DFT results

With HSE06@PBE, we obtain for Cs2InAlCl6 (Fm-3m) a calculated direct gap Eg,dir of 3.950 eV.

Calculations on Al4P3As (R3m) (applied [1-100]–[0001] shear of +4.5%) with HSE03 yield a calculated direct gap Eg,dir of 2.596 eV.

With DFT-PBEsol, we obtain for Co2Pd (Immm) (-1.5% biaxial strain in the (001) plane) a distance from palladium to the furthest atom in its first coordination sphere of 2.585 angstrom and a strain perpendicular to the (001) plane of 1.592 %.

With WC, we obtain for BaPbTi2O6 (P4/mmm) a heat of formation of -3.0 eV atom⁻¹.

With rev-vdW-DF2, we obtain for Ge2SSe (Pmc21) (+3% equibiaxial strain in (001), other strain components zero) an E(ε) − E(0) of 10.95 meV atom⁻¹ and an average in-plane normal stress (+ tensile, − compressive) of 2.538 GPa.

With rev-vdW-DF2, we obtain for WSSe (P3m1) ((0001) biaxial strain, ε = +1.6%) a calculated Eg of 0.5 eV. In experiments on WSSe (P3m1), the optical gap is 1.84 eV (film, 1 layer, photoluminescence band centre).

With DFT-PBE, we obtain for SnZn4S5 (I-4m2) (remark: doubtful) a conduction-band effective mass of 0.70 m₀.

With DFT-PBE, we obtain for HfTiSi4 (F222) (uniaxial strain ε = -1% along [001]) an average DOS within approximately ±0.2 eV of the Fermi level of 0.341 states/eV per atom, an E(ε) − E(0) of 1.809 meV atom⁻¹ and a σ (uniaxial, tension positive) of -3.803 GPa.

With SevenNet-0 (machine-learned potential), we obtain for TiTaAl2 (Pmmm) (at 1.5 GPa) a lowest q = 0 optical phonon frequency ν_opt (minus sign if imaginary) of 81.10 cm-1.

Calculations on HfVSiGe (Pmm2) ((001) biaxial strain, ε = +2.4%) with PET-MAD-S 1.6 (machine-learned potential) (remark: doubtful: it relaxed to a cell whose proportions differ from the given one's by over 8%) yield a mean atomic volume of 16 Å^3/atom.

Calculations on KLaHf2O6 (P4/mmm) with DFT-PBEsol yield a calculated Eg of 3.4 eV.

Calculations on chromium tetraboride (Pnnm) with DFT-r2SCAN yield a calculated Eg of 0.0 eV.

With DFT-PBEsol, we obtain for FeCo2Ni4Ag (Pmm2) an average DOS within approximately ±0.2 eV of the Fermi level of 0.957 states/eV per atom, a spin polarisation near the Fermi level of -66.84 % and a maximum site-projected spin moment of 2.639 μB.

With DFT (LDA), we obtain for Hf2SSeTe2 (Cm) a calculated Eg of 0.0 eV.

With DFT-PBEsol, we obtain for Al2B2N3P (Amm2) a mean atomic volume of 10 Å^3/atom.

With DFT-r2SCAN, we obtain for Ca3SiSe (P3m1) a mean atomic volume of 29 Å^3/atom.

With DFT-PBE, we obtain for KSrHfBiO6 (F-43m) ((111) biaxial strain, ε = -0.75%) a calculated Eg of 1.3 eV.

Calculations on LaNbCoAu (Amm2) with PET-OMat-S (machine-learned potential) yield a Voigt–Reuss–Hill shear modulus of 24.42 GPa, an aggregate Young's modulus Y (VRH) of 67.87 GPa, a ν (Hill average) of 0.390, a speed of sound (longitudinal, polycrystalline) of 3.763 km s⁻¹, a speed of sound (shear waves, polycrystal) of 1.601 km s⁻¹ and a Debye temperature ΘD from the average sound velocity of 194.5 K.

Calculations on o-hafnium oxide (Pca21) ((001) biaxial strain, ε = +1%) with DFT-PBEsol yield a distance from hafnium to the furthest atom in its first coordination sphere of 2.242 angstrom and a strain perpendicular to the (001) plane of -0.627 %.

With DFT-PBEsol, we obtain for Mg3FeSi2O8 (Pmc21) (uniaxial strain ε = +1.5% along [010]) a magnetic moment per atom of 0.3 μ_B/atom.

Calculations on a sheet of C (-2.4% biaxial strain in its plane) with DFT-PBEsol (remark: doubtful) yield an electron work function of 4.1 eV.

With DFT-PBE, we obtain for AlInN2 (P4/mmm) a calculated direct gap Eg,dir of 2.116 eV. In experiments on Al0.5In0.5N (alloy, wurtzite, P63mc), the optical gap is 2.56 eV (film, sputtered on sapphire, degenerate n-type 10^20-10^21 cm-3, Burstein-Moss shifted).

With MACE-MPA-0 (machine-learned potential), we obtain for PtNiCu2 (R-3m) a B0 of 169 GPa.

With DFT-PBE, we obtain for a free-standing 2D crystal of gallium phosphide an ionisation energy of 5.3 eV.